FeSi-type GeRu; GGA-PBEsol (remark: doubtful: the gap is so narrow that the bands may be crossed or inverted); calculated energy gap 0.1 eV [experiment: band gap = 0.15 eV (B20 cubic, ceramic, electrical resistivity)]
Ti₄Al₃ intermetallic (space group P6/mmm); GGA-PBEsol; single-crystal elastic constant C33 235.8 GPa; single-crystal elastic constant C44 90.39 GPa; Poisson's ratio (Voigt–Reuss–Hill average) 0.185; polycrystalline longitudinal sound velocity 7.885 km s⁻¹; transverse wave speed c_T in a polycrystalline solid 4.903 km s⁻¹; Debye temperature Θ_D from the average sound velocity 639.9 K
Al₃BaH₃Ra₂Si₃ (space group R3); HSE; calculated minimum direct band gap 1.648 eV
VCu₂ intermetallic (space group Immm); PET-OMat-S (machine-learned potential); atomic volume 12 Å^3/atom
Pb₄SeSnTe₄ (space group I4/mmm); GFN1-xTB (tight binding); compression modulus 96 GPa
CdCr₂GeO₆ (space group R3); mTASK; net magnetic moment μ 0.6 μB per atom
Cs₂NaBi intermetallic (space group P6₃/mmc); HSE; calculated minimum direct band gap 0.542 eV; isotropic shear modulus μ (Hill approximation) 6.18 GPa; aggregate Young's modulus Y (VRH) 15.31 GPa; single-crystal elastic constant C11 20.93 GPa; single-crystal elastic constant C12 7.49 GPa; single-crystal elastic constant C13 5.91 GPa
lithium indium carbide (LiInC) (space group P6₃/mmc); GGA-PBEsol; lowest optical phonon frequency at Γ (imaginary shown as negative) -215.8 cm^-1